Nb2Zr2C3O (R-3m) by DFT-r2SCAN => volume 11.9 Å³/atom
AlSi3C3N (Pmn2_1) by DFT-HSE06 => volume 10.3 Å³/atom
beta-GaO(OH) (Pmn21) by r²SCAN+rVV10 => volume 7.8 Å³/atom [measured: GaO(OH) (Pnma): volume = 8.21 Å³/atom (303 K, diffraction)]
SnPbGe2Te4 (R3m) by r²SCAN+rVV10 => volume 30.0 Å³/atom
niobium dioxide (C2/m) by r²SCAN+rVV10 => volume 11.5 Å³/atom [measured: NbO2 (I41/a): volume = 11.71 Å³/atom (diffraction)]
Mg4As2Te (Fd-3m) by HSEsol => volume 25.8 Å³/atom
ScCuSrTe3 (Cmcm) by r²SCAN+rVV10 => volume 27.5 Å³/atom
zinc blende aluminum nitride by DFT-r2SCAN => volume 10.4 Å³/atom [measured: AlN (P63mc): volume = 10.43 Å³/atom (diffraction)]